Calculated properties

RbZn4As3 [P4/mmm, tetragonal], (001)-plane biaxial strain: +0.75% by PBE (remark: without LO-TO splitting) -> highest phonon wavenumber at q = 0 (without LO–TO splitting) 214 cm-1
InGaP2 [P3m1, trigonal], under +5.4% shear between [1-100] and [11-20] by PBEsol (remark: without LO-TO splitting) -> highest phonon wavenumber at q = 0 (without LO–TO splitting) 352 cm-1; vs experiment: unstrained InGaP2 (alloy, F-43m): highest zone-centre phonon = 372 cm⁻¹ (infrared transmission)
HfAsI [P3m1, trigonal], (0001)-plane biaxial strain: +1% by PBE+D3(BJ) (remark: without LO-TO splitting) -> highest phonon wavenumber at q = 0 (without LO–TO splitting) 210 cm-1
diamond (C) by PBEsol (remark: without LO-TO splitting) -> highest phonon wavenumber at q = 0 (without LO–TO splitting) 1333 cm-1; vs experiment: highest zone-centre phonon = 1332 cm⁻¹ (diamond, single crystal, T2g, Raman)
Zr2CN [P4/mmm, tetragonal] by PBE (remark: without LO-TO splitting) -> highest phonon wavenumber at q = 0 (without LO–TO splitting) 505 cm-1
Ti2MnFe [P4/mmm] by SevenNet-l3i5 (machine-learned potential) (remark: without LO-TO splitting) -> highest phonon wavenumber at q = 0 (without LO–TO splitting) 324 cm-1
GaScN2 [R3m] by PBEsol (remark: without LO-TO splitting) -> highest phonon wavenumber at q = 0 (without LO–TO splitting) 639 cm-1
AuScCl4 [C2/m, monoclinic], 1.5 GPa by PET-MAD-S 1.6+D3(BJ) (machine-learned potential) (remark: without LO-TO splitting) -> highest phonon wavenumber at q = 0 (without LO–TO splitting) 329 cm-1
PtNi3Ge2Si2 [Pm, monoclinic] by SevenNet-l3i5 (machine-learned potential) (remark: without LO-TO splitting) -> highest phonon wavenumber at q = 0 (without LO–TO splitting) 373 cm-1
SrTiO3 [Amm2, orthorhombic], under uniaxial strain of +0.8% in the [100] direction by PBEsol (remark: without LO-TO splitting) -> highest phonon wavenumber at q = 0 (without LO–TO splitting) 542 cm-1; vs experiment: unstrained SrTiO3 (cubic perovskite, Pm-3m): highest zone-centre phonon = 546 cm⁻¹ (earlier experimental reports)
Li4Au2SiSn [R3m] by MACE-MPA-0 (machine-learned potential) (remark: without LO-TO splitting) -> highest phonon wavenumber at q = 0 (without LO–TO splitting) 367 cm-1
hexagonal InN, (0001)-plane biaxial strain: -1.2% by PBEsol (remark: without LO-TO splitting) -> highest phonon wavenumber at q = 0 (without LO–TO splitting) 558 cm-1; vs experiment: InN (F-43m): highest zone-centre phonon = 457 cm⁻¹ (film, Raman scattering)
InGaAs2 [P3m1, trigonal], (10-10)-plane biaxial strain: -3% by PBE (remark: without LO-TO splitting) -> highest phonon wavenumber at q = 0 (without LO–TO splitting) 250 cm-1
Ti [P6/mmm, hexagonal], (10-10)-plane biaxial strain: +1% by GFN1-xTB (tight binding) (remark: without LO-TO splitting) -> highest phonon wavenumber at q = 0 (without LO–TO splitting) 280 cm-1
In2Al3As5 [R3m] by PET-OMat-S (machine-learned potential) (remark: without LO-TO splitting) -> highest phonon wavenumber at q = 0 (without LO–TO splitting) 360 cm-1
willemite-II Si3N4, 4 GPa by GFN1-xTB (tight binding) (remark: without LO-TO splitting) -> highest phonon wavenumber at q = 0 (without LO–TO splitting) 775 cm-1; vs experiment: Si3N4 (P63/m) at ambient pressure: highest zone-centre phonon = 1047 cm⁻¹ (Raman)